Simulation summary

Calculations on a (110) slab of zinc-blende ZnS (space group No. 216) with r2SCAN+rVV10 yield a specific surface energy of 0.69 J m-2. With r2SCAN+rVV10, we obtain for magnesium zinc sulfide (Mg2ZnS3) (space group No. 36) a formation enthalpy of -1.42 eV/atom. Calculations on PuNi3-type YNi3 with DFT (r2SCAN) yield a median-to-maximum ratio of the plasma frequencies along the three principal axes of 1, a solar absorptance αs (flat surface) of 36 %, a visible light transmission (VLT) at 200 nm film thickness of 0.00 %, a quasi-static Q_LSPR (−ε1/ε2) at 555 nm of 0.37, an optical reflectivity at a wavelength of 555 nm of 62 % and a reflectance difference between polarizations at 555 nm of 1 points. With DFT (r2SCAN), we obtain for the (11-20) surface of Sr3CrSe5 (space group P63/mcm) a specific surface energy of 0.54 J m-2. With DFT (r2SCAN), we obtain for SrNiSn3 intermetallic (space group No. 107) a V/N of 24.6 Å³/atom. As measured, SrNiSn3 (I4mm) has a volume of 24.44 Å³/atom (diffraction). With DFT (r2SCAN), we obtain for MgZnSeS (space group P3m1) a lattice thermal conductivity κa at room temperature from r2SCAN BTE calculations of 18.86 W m-1 K-1, a κph(300 K) parallel to b from the Peierls–Boltzmann equation at the r²SCAN level of 18.86 W m-1 K-1, a phonon thermal conductivity along the c axis at room temperature from r2SCAN Boltzmann transport calculations of 13.62 W m-1 K-1, a phonon mean free path at 50% cumulative lattice thermal conductivity at room temperature (BTE, r2SCAN) of 107.5 nm, an isotopically pure average lattice thermal conductivity at room temperature (r2SCAN, BTE) of 17.98 W m-1 K-1 and a four-phonon scattering rate of heat-carrying phonons normalized to their total rate at room temperature (Boltzmann equation, r2SCAN functional) of 13.4 %. With DFT (r2SCAN), we obtain for lithium lutetium oxide (Li3LuO3) (space group No. 148) a crystal density of 5.53 g/cm3, an energy relative to competing phases of 39 meV per atom and an E_coh per atom of 5.14 eV/atom. With Boltzmann equation in r2SCAN, we obtain for CdZnTe2 (space group I-42d) a ratio of coherence conductivity κc to total lattice thermal conductivity κL at room temperature (BTE with the r2SCAN functional) of 2.00 %, a lattice thermal conductivity anisotropy ratio κ_max/κ_min at room temperature (BTE, r2SCAN) of 1.08, a smallest eigenvalue of the κL tensor at room temperature (r2SCAN-BTE) of 5.20 W m-1 K-1, an average phonon linewidth-to-frequency ratio at room temperature from the Boltzmann transport equation with r2SCAN of 1.40 % and a Tr(κL)/3 (r2SCAN, T = 300 K) of 5.48 W m-1 K-1. Measurements on Cd0.5Zn0.5Te (alloy, F-43m) find a thermal conductivity of 2.473 W/(m K) (295 K, photopyroelectric diffusivity and effusivity). With r2SCAN with the gap of HSE06, with independent particles, we obtain for lanthanum iron aluminum oxide (La2FeAlO6) (space group No. 148) a film extinction coefficient at 193 nm of 0.34 and a film refractive index at 193 nm of 2.38. Calculations on platinum silicide (Pt2Si) (space group No. 139) with DFT-PBEsol yield a bulk modulus B of 231 GPa. Calculations on a (116) slab of MnPt2 intermetallic (space group No. 141) with DFT (r2SCAN) yield a WF of 5.04 eV. Calculations on holmium platinum germanide (HoPtGe) (space group No. 62) with DFT (r2SCAN) yield a modulus of rigidity of 61 GPa and a tensile modulus of 158 GPa. With DFT (r2SCAN), we obtain for Pm5Ag3 (space group P4/mmm) a bulk modulus B of 52 GPa. With r2SCAN+rVV10, we obtain for barium copper tin selenide (BaCu2SnSe4) (space group No. 40) a V/N of 26.1 Å³/atom. In experiments on BaCu2SnSe4 (Ama2), the volume is 26.37 Å³/atom (298 K, diffraction). With r2SCAN+U, we obtain for manganese niobium oxide (Mn3Nb6O11) (space group No. 164) a lowest optic-mode frequency ω_opt,min of 129 cm-1. With DFT (r2SCAN), we obtain for PaRhAl5 intermetallic (space group No. 123) a bulk modulus B of 116 GPa. With r2SCAN+U, we obtain for γ-CuMoO4 (space group No. 2) a frequency of the lowest Γ-point optical mode of 66 cm-1. With DFT (r2SCAN), we obtain for K3LiAu8 intermetallic (space group No. 160) a V/N of 21.6 Å³/atom. With DFT (r2SCAN), we obtain for a (11-1) slab of Pr2Rh2Cu intermetallic (space group No. 15) a WF of 3.04 eV. Calculations on BaC6 (space group P63/mmc) with DFT (r2SCAN) yield a magnetic moment per atom of 0.00 μB per atom. With DD-r2SCANH, we obtain for MgB2O4 (space group No. 15) an offset of the lowest direct gap above the band gap computed with DD-r²SCANH of 0.24 eV. Calculations on a (110) slab of ruthenium silicide (Ru3Si) (space group No. 123) with DFT (r2SCAN) yield a specific surface energy of 2.49 J m-2. With Boltzmann equation in r2SCAN, we obtain for silver zinc aluminum selenide (AgZn2AlSe4) (space group No. 121) a r2SCAN coherence fraction κC/(κP + κC) at room temperature of 3.36 %, a lattice thermal conductivity anisotropy ratio κ_max/κ_min at room temperature (BTE, r2SCAN) of 1.16, a smallest eigenvalue of the κL tensor at room temperature (r2SCAN-BTE) of 2.83 W m-1 K-1, a mean phonon Γ/ω (r2SCAN, 300 K) of 2.0 % and an isotropic average of the lattice thermal conductivity tensor at room temperature (Boltzmann transport, r2SCAN meta-GGA) of 3.13 W m-1 K-1. With DFT (r2SCAN), we obtain for BaBiSb (space group P21/m) (remark: only rough, in a semimetal) a median-to-maximum ratio of the plasma frequencies along the three principal axes of 0.79.